Simulation summary

1T-NbTe2, uniaxial strain ε = -2.4% along [11-20]; PBEsol+D3(BJ)-ATM; volume: 23.5 Å³/atom; vs experimental value: unstrained NbTe2 (C2/m): volume = 26.20 Å³/atom (diffraction)
Sc5Pt4Si in P4/mmm, #123; PET-OMat-S (machine-learned potential); volume: 18.1 Å³/atom
MnFeGe in Pmmn, #59, (001)-plane biaxial strain: +0.8%; r2SCAN; volume: 13.5 Å³/atom
C2H6Br2SSe in P2_1/c, #14, external pressure of 1.5 GPa; HSE06+D3(BJ); volume: 13.4 Å³/atom; vs experimental value: C2H6Br2SSe (P21/c) at ambient pressure: volume = 14.88 Å³/atom (100 K, diffraction)
rutile RuO2; optB88-vdW; volume: 10.7 Å³/atom; vs experimental value: volume = 10.45 Å³/atom (diffraction)
Cs2K2ZnBi2 in R-3m, #166; HSE06; volume: 50.7 Å³/atom
ZrMn4In in F-43m, #216, moments at tetrahedral angles; PBEsol; volume: 13.5 Å³/atom
TiIrCuIn in F-43m, #216, (111)-plane biaxial strain: -0.8%; PBEsol; volume: 15.2 Å³/atom
Mo3PtS7Te in Pm, #6, uniaxial strain ε = -1.2% along [100]; rev-vdW-DF2; volume: 19.6 Å³/atom
Cd4Te2SSe in Cm, #8; PET-MAD-S 1.6 (machine-learned potential); volume: 31.0 Å³/atom
KAsHf2O6 in Amm2, #38, external pressure of 3 GPa; PBEsol; volume: 13.4 Å³/atom
ZrPd2O6 in P-31m, #162; mBEEF; volume: 11.3 Å³/atom
RaSb2O6 in P-31m, #162, (0001)-plane biaxial strain: +1.5%; r2SCAN; volume: 16.7 Å³/atom
B4NAsSb2 in Amm2, #38; PBEsol; volume: 13.7 Å³/atom
CaBeSbH in P3m1; r²SCAN+SOC; volume: 17.4 Å³/atom
CoNiAl3 in Imm2, #44; r2SCAN; volume: 12.9 Å³/atom